crystal & space group & system & method & remark & result & lab value \\
\hline
cubic titanium orthosilicate & F4̄3m & constrained to the ZrSiO₄ lattice & DFT-PBE & - & Poisson's ratio from the Hill-averaged bulk and shear moduli 0.279; vL (polycrystal) 8.044 km/s; transverse sound velocity vt of the polycrystalline aggregate 4.453 km/s; Debye temperature from elastic constants 514.4 K & - \\
orthorhombic Ge₂CO₆ & C222 & - & DFT-PBE & - & E_f -1.10 eV/atom & - \\
trigonal Hg₂SSe & P3m1 & - & DFT-PBE & - & K0 46 GPa & - \\
In4Al2AsSb5 & P3m1 & - & DFT (r2SCAN) & - & ρ_calc 5.162 g/cm^3; mean nearest-neighbour (NN) spacing 2.723 angstrom; cell length a 4.476 angstrom; c-axis length 22.20 angstrom; mean As-site bond distance (CN = 4) 2.662 angstrom & - \\
hexagonal SnPt & - & - & DFT (LDA) & - & computed band gap Eg 0.00 eV & band gap 0 eV (B8_1, a metal, no gap) \\
tetragonal VGeSi & I4mm & - & SevenNet-0 (machine-learned potential) & - & cell volume per atom 13.7 Å³ per atom & - \\
AsSbSTe₂ & - & 2D sheet, strained +3% along both in-plane axes & LAK & doubtful & ionisation energy 6.23 eV & - \\
SrBaZr2O6 & Pmm2 & - & WC & doubtful: it includes the strain energy of another functional's geometry & E_f -3.37 eV/atom & - \\
orthorhombic Pt₂GeSi & Pmc2₁ & - & PET-OMat-S (machine-learned potential) & - & cell volume per atom 16.1 Å³ per atom & - \\
BaMnPb2 & I4/mmm & - & DFT-PBE & not the ground state & electronic DOS in a window of about ±0.2 eV centered on the Fermi energy 0.872 states/eV per atom; spin polarization around the Fermi energy -3.15 %; highest spin moment of any atom 3.803 μ_B & - \\
rhombohedral thallium arsenic selenide & R3m & (101̄0) plane strained biaxially by -1% & DFT-PBE & - & average electron effective mass 0.40 mₑ & - \\
SnZnS2 & R3m & on the lattice of SnZnSe2 & GLLB-SC & - & reciprocal of the direction-averaged inverse hole effective mass 0.856 mₑ & - \\
trigonal MoWSe₂Te₂ & P3m1 & - & HSEsol & - & computed minimum vertical band gap 1.541 eV & - \\
CaCl2 & Fm-3m & - & DFT-PBE & - & cell volume per atom 25.6 Å³ per atom & CaCl2 (Pnnm): volume 28.09 Å³/atom (diffraction) \\
ilmenite-type magnesium metastannate & R3̄ & (0001) plane strained biaxially by -1.5% & PBE0@PBE & - & computed minimum vertical band gap 5.480 eV & - \\
orthorhombic LiC & Immm & (001) plane strained biaxially by +1.5% & DFT-PBEsol & - & cell volume per atom 11.9 Å³ per atom & unstrained LiC (Immm): volume 11.99 Å³/atom (diffraction) \\
tetragonal Li₂BrCl & P4/mmm & - & LAK & - & computed band gap Eg 6.93 eV & - \\
rhombohedral AlGa₃P₃As & R3m & (112̄0) plane strained biaxially by -3% & PET-OMat-S+D3(BJ) (machine-learned potential) & - & cell volume per atom 20.0 Å³ per atom & - \\
tetragonal ZnCuO₂ & P4/nmm & - & rev-vdW-DF2 & - & ρ_calc 5.412 g/cm^3; mean nearest-neighbour (NN) spacing 1.974 angstrom; cell length a 3.896 angstrom; c-axis length 6.506 angstrom; mean Cu-site bond distance (CN = 4) 1.967 angstrom & - \\
cubic In₄ZnMgO₈ & F4̄3m & - & PBE+D3(BJ) & doubtful & reciprocal of the direction-averaged inverse hole effective mass 1.674 mₑ & - \\
beta-magnesium arsenide & P3̄m1 & - & DFT-PBE & - & cell volume per atom 21.9 Å³ per atom & Mg3As2 (Pn-3m): volume 22.70 Å³/atom (diffraction) \\
rhombohedral CdMnC₂O₆ & R3̄ & - & DFT-PBEsol & - & net magnetic moment μ 0.50 μB/atom & - \\
GaAl2Sb2As & Imm2 & +1.5% biaxial strain in the (001) plane & HSE06@PBE & - & computed minimum vertical band gap 1.081 eV & - \\
trigonal AlSc₂Ga₃PN₅ & P3 & - & DFT-PBE & - & computed band gap Eg 2.38 eV & - \\
Sb₂SeTe₂ & - & 2D sheet, strained -0.8% along both in-plane axes & DFT-PBEsol & doubtful & ionisation energy 4.85 eV & - \\
tetragonal NiTiSi₂ & P4/mmm & (010) plane strained biaxially by -0.75% & DFT-PBEsol & - & c-axis length 3.468 angstrom; ρ_calc 5.458 g/cm^3; mean nearest-neighbour (NN) spacing 2.555 angstrom; minimum first-shell coordination distance d_min of Ni 2.555 angstrom; longest Ni bond length in the first coordination shell 2.672 angstrom & - \\
orthorhombic PtFe₆Mn & Cmmm & - & DFT-PBE & - & electronic DOS in a window of about ±0.2 eV centered on the Fermi energy 0.990 states/eV per atom; spin polarization around the Fermi energy 15.93 %; highest spin moment of any atom 2.516 μ_B & - \\
cubic perovskite CsCaF3 & Pm-3m & - & r2SCAN+D3(BJ) & - & average electron effective mass 0.45 mₑ & - \\
Sc4GaAl3N8 & Pm & - & PET-OMAD-S (machine-learned potential) & - & cell volume per atom 10.0 Å³ per atom & - \\
Ca3VO4 & Pm-3m & - & DFT-PBEsol & - & K0 131 GPa & - \\
SnZrS₄ & - & 2D sheet & DFT-PBE & - & cell length a 3.674 angstrom; lattice parameter b 6.468 angstrom; mean nearest-neighbour (NN) spacing 2.569 angstrom; separation of the outermost nuclei along the surface normal 2.930 angstrom & - \\
trigonal GaInS₂ & P3̄m1 & (0001) plane strained biaxially by -0.75% & PBE+D3 & - & computed band gap Eg 1.03 eV & - \\